Task: estimate the r2SCAN result for MgZrN2 [I41/amd].
Answer: shear modulus 142 GPa and Young's modulus 345 GPa

Task: estimate the r2SCAN result for Pb2MgWO6 [Fm-3m].
Answer: shear modulus 72 GPa and Young's modulus 185 GPa

Task: estimate the r2SCAN result for CrB-type ZrAl [Cmcm].
Answer: shear modulus 74 GPa and Young's modulus 184 GPa

Q: What does r2SCAN give for sodium fluoride [Pm-3m]?
A: The shear modulus is 24 GPa and the Young's modulus is 63 GPa.
As measured, NaF (Fm-3m) has a shear modulus of 31 GPa (polycrystal, 298 K). As measured, NaF (NaCl structure, Fm-3m) has a Young's modulus of 76.99 GPa (polycrystal, 298 K, Voigt-Reuss-Hill average of single-crystal constants, from single-crystal elastic constants).

Task: estimate the r2SCAN result for ScAlN2 (scandium aluminum nitride) [R-3m].
Answer: shear modulus 164 GPa and Young's modulus 401 GPa

Q: What does r2SCAN give for rutile magnesium fluoride?
A: The shear modulus is 55 GPa and the Young's modulus is 141 GPa.
Measurements on MgF2 (P42/mnm) find a shear modulus of 54.7 GPa (298 K, ultrasonic pulse superposition) and a Young's modulus of 114 GPa (polycrystal, hot-pressed).

Q: What does r2SCAN give for CoAuO2 (cobalt gold oxide) [R-3m]?
A: The shear modulus is 74 GPa and the Young's modulus is 199 GPa.

Q: What does r2SCAN give for PaON [P4/nmm]?
A: The shear modulus is 103 GPa and the Young's modulus is 271 GPa.

Q: What does r2SCAN give for wolframite-type gallium tantalate [P2/c]?
A: The shear modulus is 95 GPa and the Young's modulus is 250 GPa.

Q: What does r2SCAN give for ZnAl2Rh2O7 (zinc aluminum rhodium oxide) [R3m]?
A: The shear modulus is 86 GPa and the Young's modulus is 229 GPa.

Task: estimate the r2SCAN result for Mg3Ti2O5 [R-3m].
Answer: shear modulus 163 GPa and Young's modulus 384 GPa

Q: What does r2SCAN give for SnSi37 (tin silicide) [R3]?
A: The shear modulus is 67 GPa and the Young's modulus is 162 GPa.

Q: What does r2SCAN give for La3CuSiS7 [P63]?
A: The shear modulus is 35 GPa and the Young's modulus is 89 GPa.

Q: What does r2SCAN give for ScZrN2 (scandium zirconium nitride) [R-3m]?
A: The shear modulus is 174 GPa and the Young's modulus is 419 GPa.

Q: What does r2SCAN give for Li2Al3SbO8 [R-3m]?
A: The shear modulus is 96 GPa and the Young's modulus is 238 GPa.

Task: estimate the r2SCAN result for B4AsP3 [P3m1].
Answer: shear modulus 164 GPa and Young's modulus 367 GPa